Computed values

Pb₂Sn₂MgCdTe₆ [C2] by hybrid DFT (HSE06) (remark: doubtful: it includes the strain energy of another functional's geometry) -> E_f -0.45 eV per atom
Mn₄C₂PSe [P-6m2] by DFT-PBEsol -> magnetic moment 0.80 μB per atom
HfPt₂Se₅Te [P3m1], ε_biax = +0.75% in the (0001) plane by rev-vdW-DF2 -> density of states N(E) averaged over approximately EF ± 0.2 eV 0.151 states/eV per atom
Rb₂Ag₂ZrSe₄ [C222] by DFT (r2SCAN) -> conduction-band effective mass 0.38 m_e
germanium monoselenide [P6₃/mmc], ε_biax = +1.2% in the (10-10) plane by hybrid DFT (HSE06) -> mean atomic volume 22.8 Å3/atom [observed: unstrained GeSe (Pnma): volume 22.57 Å³/atom (diffraction)]
Sr2PdPt5Al4 [Cmmm] by vdW-DF-cx -> computed band gap 0.00 eV
Ca₂LaPt₂PdSn₃ [Amm2] by DFT-PBEsol -> lowest optical phonon frequency at Γ (imaginary shown as negative) 71.10 1/cm
Zr₃Ga₂ [P4/mbm] by DFT-PBEsol -> mean atomic volume 19.3 Å3/atom [observed: volume 19.94 Å³/atom (diffraction)]
aluminum oxide chloride, nanosheet, lattice fixed to that of VOCl by DFT (LDA) -> computed minimum direct energy gap 5.303 eV
wurtzite ZnTe [P63mc], started as wurtzite by PBEsol+D3 -> mean atomic volume 27.0 Å3/atom [observed: volume 27.59 Å³/atom (diffraction)]
C₄H₈N₁₀O₈ [P-1], ε_biax = +1.5% in the (001) plane by r²SCAN+D3(BJ) -> mean atomic volume 9.6 Å3/atom [observed: unstrained C4H8N10O8 (P-1): volume 9.79 Å³/atom (296 K, diffraction)]
USiS [P4/nmm] by HSEsol -> magnetic moment 0.67 μB per atom
Mo₄InAlC₂ [P-6m2] by WC -> density of states N(E) averaged over approximately EF ± 0.2 eV 0.574 states/eV per atom
CaCo₂P₂ [I4/mmm] by optPBE-vdW -> computed band gap 0.00 eV
Al₇As₃Sb₄ [R3m] by DFT (LDA) (remark: doubtful: it includes the strain energy of another functional's geometry) -> E_f -0.27 eV per atom
CuSn₂Te₃ [Immm], uniaxial [100] strain of +3.6% by DFT (LDA) -> density of states N(E) averaged over approximately EF ± 0.2 eV 0.432 states/eV per atom